{"compound": "Fe12PdPt3", "space_group": "Im-3m, No. 229", "method": "EAM (force field)", "K0 [GPa]": 151}
{"compound": "Bi2OS2", "space_group": "P4/nmm", "system": "Sb substituting for Bi (4-fold site), 12.5% Sb", "expt.": "undoped Bi2OS2 (tetragonal layered, CeOBiS2 type, P4/nmm): band gap = 0.99 eV (powder, diffuse reflectance)", "method": "DD-RSH-CAM", "remark": "doubtful: differences from other cells or methods may come from unequal k-meshes, smearings or other settings", "computed maximum gap around the Fermi energy [eV]": 1.295, "computed E_LUMO − E_HOMO [eV]": 1.295}
{"compound": "A15 Mo3Al", "space_group": "Pm-3n", "method": "MS-PBEl", "near-Fermi-level density of states (DOS, window half-width ≈ 0.4 eV) [states/eV per atom]": 0.429}
{"compound": "fcc zirconium", "system": "(1 1 0) surface plane, 7.9 Å film", "method": "GGA-PBEsol", "near-Fermi-level density of states (DOS, window half-width ≈ 0.2 eV) [states/eV per atom]": 1.519}